Computed values

Calculations on ScAl<sub>4</sub>P<sub>5</sub> (space group I-4, No. 82) with SevenNet-l3i5 (machine-learned potential) yield an energy of formation of -0.68 eV/atom.

With optB86b-vdW, we obtain for yuanjiangite (AuSn) a volume of 23.3 Å³/atom. In the lab, it shows a volume of 22.35 Å³/atom (diffraction).

With HISS, we obtain for NaBaAgGeSe4 (space group I-4) (on the lattice of NaBaAgSnSe4) a calculated smallest direct gap of 2.485 eV.

Calculations on CsGaSe<sub>2</sub> (space group C2/c, No. 15) with HSE yield a volume of 35.9 Å³/atom.